Simulation summary

We ran DFT-PBEsol on Be4SSe3 [Amm2, No. 38] and found that its lowest optical phonon at the zone centre (negative if imaginary) is 42.61 cm⁻¹, its mean electronic relative permittivity is 5.712 and its long-wavelength refractive index (mean over directions) is 2.390.
When CsS2Sc [P63/mmc, No. 194] (under an applied pressure of 1.5 GPa) is calculated with r²SCAN+D3(BJ)-ATM, the static permittivity is 12.8.
We ran DFT (r2SCAN) on Cd4SSeTe2 [P3m1, No. 156] and found that its lowest optical phonon at the zone centre (negative if imaginary) is 23.69 cm⁻¹.
We ran SevenNet-0 (machine-learned potential) on Ag4Br2ClH [P2/m, No. 10] and found that its bulk modulus is 44 GPa.
When PSbSiZn [I212121, No. 24] is calculated with vdW-DF-cx, the calculated band gap is 0.45 eV.
We ran DFT-PBEsol on Sn5Ge4Si [Imm2] (at 4 GPa) and found that its calculated band gap is 0.00 eV.
When Hg3MgS2Se2 [R3m, No. 160] is calculated with MACE-MPA-0 (machine-learned potential), the energy of formation is -0.46 eV/atom.
We ran HSE06+BSE on CsHgInCl6 [P312] and found that its binding energy of the lowest direct exciton is 1.412 eV, its energy of the lowest bright exciton is 2.796 eV and its refractive index at 589 nm with excitons is 1.879.
We ran r²SCAN+D3(BJ)-ATM on moganite (O2Si) [C2/c, No. 15] ((010)-plane biaxial strain: +0.5%) and found that its calculated smallest direct gap is 6.796 eV. Experimentally, unstrained O2Si (P42/mnm) has an optical gap of 8.75 eV (single crystal, 290 K, optical absorption threshold).
When HfMo2SiC4 [P3m1] is calculated with TM, the density of states within about 0.2 eV of the Fermi level is 0.356 states/eV per atom.
We ran hybrid DFT (HSE06) on BaCdO6SrTe [Cm, No. 8] and found that its mean electron mass is 0.33 m_e.
When CdPt2Zn [Pmmm, No. 47] is calculated with PET-OMAD-S (machine-learned potential), the volume is 15.4 Å³/atom. As measured, CdPt2Zn (P4/mmm) has a volume of 15.22 Å³/atom (diffraction).
When Ba2Ta2O7 [Imma] is calculated with DD-r²SCANH, the calculated smallest direct gap is 5.465 eV.
We ran SevenNet-0 (machine-learned potential) on Cs2AgRhF6 [Fm-3m] and found that its bulk modulus is 45 GPa.
When diamond cubic Sn is calculated with DFT (r2SCAN), the volume is 35.4 Å³/atom. In the lab, it shows a volume of 34.19 Å³/atom (diffraction).
We ran DFT-PBEsol on MoP3TaW [Cm, No. 8] and found that its density of states within about 0.2 eV of the Fermi level is 0.484 states/eV per atom, its shear modulus (Hill average) is 139.9 GPa, its Young's modulus (Hill average) is 350.3 GPa, its Drude plasma energy (mean over directions) is 4.811 eV, its resistivity times mean free path, ρλ (mean over directions) is 11.37 10⁻¹⁶ Ω m² and its Poisson's ratio (Hill average) is 0.252.
When Pb2GeSSe5 [P3m1] (on the lattice of Sn2GeSSe5) is calculated with r²SCAN+rVV10, the mean distance to the nearest neighbour is 2.696 Å and the mean distance from the Pb site to its 6 nearest neighbours is 2.772 Å.
We ran r²SCAN+D3(BJ)-ATM on Hf2NbSe2Te4 [P3m1, No. 156] (uniaxial strain ∥ [11-20]: +1.5%) and found that its density of states within about 0.2 eV of the Fermi level is 0.368 states/eV per atom, its energy relative to the unstrained cell is 1.521 meV/atom and its uniaxial stress, positive in tension is 1.250 GPa.
We ran DFT (LDA) on Ag2CdGeS4 [I-42m, No. 121] and found that its lowest optical phonon at the zone centre (negative if imaginary) is 36.07 cm⁻¹.
When MoSi2-type AlAu2 [I4/mmm, No. 139] ((001)-plane biaxial strain: +1%) is calculated with MACE-MPA-0 (machine-learned potential), the energy relative to the unstrained cell is 0.855 meV/atom and the mean in-plane stress, positive in tension is 0.822 GPa.
When Zr2PdSb3 [P-4m2] (-1.5% biaxial strain in the (001) plane) is calculated with hybrid DFT (HSE06) (remark: without LO-TO splitting), the top optical phonon is 204 cm-1.
We ran rVV10 on Br2ISc [C2/m, No. 12] and found that its mean electron mass is 1.14 m_e.
We ran SevenNet-l3i5 (machine-learned potential) on Ga2Al2N3P [P3m1] and found that its energy of formation is -0.73 eV/atom.
We ran PET-MAD-S 1.6+D3(BJ) (machine-learned potential) on LaH2I [P-3m1] (+1.8% shear strain between [11-20] and [0001]) and found that its energy relative to the unstrained cell is 0.188 meV/atom and its shear stress is 0.151 GPa.